Computed values

NiNbO₄ in P2/c by CHGNet 0.3.0 (machine-learned potential) -> mean atomic volume 11.2 A^3/atom
hexagonal La₂O₂S in P-3m1 by PBE -> mean atomic volume 19.9 A^3/atom; vs observed: volume 19.70 Å³/atom (diffraction)
β-FeB in Pnma, spins ferromagnetic by AM05 -> mean atomic volume 7.7 A^3/atom; vs observed: FeB (Pnma): volume 8.23 Å³/atom (300 K, diffraction)
Sr₂BiNbO₆ in P4/mmm by LAK -> mean atomic volume 15.7 A^3/atom
Ca₂Si₂AsP₂Cl₃ in Cm by PBE -> mean atomic volume 25.5 A^3/atom
Sc2AlN3 in P-3m1 by CHGNet 0.3.0+D3(BJ) (machine-learned potential) -> mean atomic volume 10.1 A^3/atom
Al2Si2O7 in Fd-3m, at 6 GPa by r²SCAN -> mean atomic volume 8.1 A^3/atom
MgCuS₂ in P4mm by rev-vdW-DF2 -> mean atomic volume 20.5 A^3/atom